compound; space group; system; theory; remark; result; experiment
HgBe₃S₃Se; R3m, no. 160; -; HSE06; -; lowest zone-centre optic mode frequency (negative when imaginary) 40.44 cm-1; -
PbSn3Se2S2; Cmmm; -; LDA; -; elastic-constant Debye temperature TD 259.1 K; -
Sc₃Hf₂AlRh₆; Immm, no. 71; (010) plane strained biaxially by -3.6%; r2SCAN; without LO-TO splitting; top zone-centre optical mode 295 cm-1; -
Pt2InGa; P4/mmm; -; r2SCAN; -; "density ρ 14.67 g/cm³; mean nearest-neighbour (NN) spacing 2.708 Å; lattice parameter a 3.090 Å; c 6.812 Å; mean bond length between the Pt site and its 13 nearest neighbours 2.887 Å"; -
Zr₄Nb₄AlGa₃; Amm2, no. 38; -; HSE12s; -; computed band-gap energy 0.00 eV; -
InAl₂P₂As; P3m1, no. 156; -; r2SCAN; -; computed band-gap energy 1.08 eV; -
GaAl₂P₂Sb; Imm2, no. 44; -; LAK; -; conduction-band effective mass 0.22 m_e; -
zircon-type LuVO₄; -; (001) plane strained biaxially by +1.6%; HSE06; -; cell volume per atom 13.1 Å³/atom; unstrained LuVO4 (I41/amd): volume = 12.80 Å³/atom (298 K, diffraction)
CaIrSn; P4/nmm, no. 129; (001) plane strained biaxially by -1.5%; LDA; -; density of electronic states g(E) within roughly 0.2 eV on either side of the Fermi level 0.527 states/eV per atom; -
MgGa₂GeN₄; Pm, no. 6; fixed MgAl₂GeN₄ cell; mBEEF; -; computed band-gap energy 2.33 eV; -
MgCdSTe; P3m1, no. 156; -; r2SCAN; -; "lowest zone-centre optic mode frequency (negative when imaginary) 41.89 cm-1; orientation-averaged phonon thermal conductivity at 300 K 8.039 W/(m·K); κph(300 K) perpendicular to the c axis 8.283 W/(m·K); c-axis component of the lattice thermal conductivity tensor at 300 K 7.552 W/(m·K); orientation-averaged phonon thermal conductivity at 300 K for isotopically pure material 8.310 W/(m·K)"; -
CsAg₂RhF₆; R3̄, no. 148; -0.8% [112̄0] uniaxial strain; PBEsol+DMFT; -; "highest long-lived on-site d-electron moment in the paramagnetic (PM) phase 0.000 μ_B; instantaneous d-shell moment (maximum over sites) 0.805 μ_B"; -
TlGa₂Al₃As₆; P3m1, no. 156; -; HSE06; -; formation enthalpy -0.43 eV atom⁻¹; -
vacancy-ordered double perovskite Cs₂TeBr₆; Fm3̄m, no. 225; -; PBEsol; -; lowest zone-centre optic mode frequency (negative when imaginary) 27.75 cm-1; -
HfZrZnAg; P4mm, no. 99; fixed HfZrAuAg cell; PBEsol; -; "bulk resistivity × MFP, basal plane 14.84 10⁻¹⁶ Ω m²; ρ0 × λ (∥ c) 53.48 10⁻¹⁶ Ω m²"; -
TiNbO4; I-4m2; +2% uniaxial strain along [001], other dimensions held; PBEsol+DMFT; -; "highest long-lived on-site d-electron moment in the paramagnetic (PM) phase 0.792 μ_B; instantaneous d-shell moment (maximum over sites) 1.359 μ_B; quasi-particle mass in units of the bare band mass 3.650"; -
Pd₃Pb; Pm3̄m, no. 221; -; PBEsol; -; B0 160 GPa; -
LiAs₃; C2/m, no. 12; -; LDA; -; cell volume per atom 18.3 Å³/atom; -
V2Ir3Al; P4/mmm; -; mBEEF; -; density of electronic states g(E) within roughly 0.4 eV on either side of the Fermi level 0.717 states/eV per atom; -
zinc-blende GaN; -; +3% [111] uniaxial strain, lateral dimensions fixed; r2SCAN; -; "total energy per atom referenced to zero strain 12.57 meV per atom; σ_uniaxial (tensile > 0) 11.62 GPa"; -
InGa3PSb3; R3m; -; rSCAN; doubtful: it includes the strain energy of another functional's geometry; formation enthalpy -0.23 eV atom⁻¹; -
MoPt₂Ag; P4/mmm, no. 123; -; EAM (force field); -; lowest zone-centre optic mode frequency (negative when imaginary) 63.21 cm-1; -
RbScO₂; I4̄2d, no. 122; -; AM05; -; computed direct band gap 3.664 eV; -
CsLiSe; P6̄m2, no. 187; -; LDA; -; computed band-gap energy 1.95 eV; -